First-principles data

| Formula | Space group | Theory | Remark | E_form [eV per atom] | measured |
|---|---|---|---|---|---|
| Ba2CdO3 | P-3m1 | optB88-vdW | - | -2.40 | - |
| AgInTe2 | P-4m2 | PBEsol | - | -0.21 | AgInTe2 (I-42d): formation enthalpy = -115.1 kJ/mol (powder, 298 K, solid-state EMF at 420-489 K) |
| ZrAg2In | P4mm | LDA | - | -0.15 | - |
| ScInN2 | Pmn21 | PBEsol | - | -0.88 | - |
| CaMg7O8 | P3m1 | optB88-vdW | - | -2.97 | - |
| NiCoSi2 | P21 | optB88-vdW | doubtful: it includes the strain energy of another functional's geometry | -0.40 | - |
| CdZn5S3Te3 | P3m1 | PET-OMAD-S (machine-learned potential) | - | -0.50 | - |
| LiSrBi | P63/mmc | SevenNet-l3i5+D3(BJ) (machine-learned potential) | - | -0.84 | - |
| Mg4IrCuSn2 | P-6m2 | optB88-vdW | doubtful: it includes the strain energy of another functional's geometry | -0.17 | - |
| Ag2Mg2In2TeSe5 | P1 | PBEsol | - | -0.58 | - |
| Sc3TiGa2Co6 | Immm | PBEsol | - | -0.44 | - |
| BaPtIn5 | P4/mmm | PBEsol | - | -0.41 | - |
| MoZrCrRu | P4mm | WC | - | -0.06 | - |
| Cd5ZnTeS3Se2 | Cm | PET-OMat-S (machine-learned potential) | - | -0.59 | - |
| LaYV2O8 | I-4 | LDA | - | -3.29 | - |
| Ti3BC3 | P4/mmm | BLYP | - | -0.82 | - |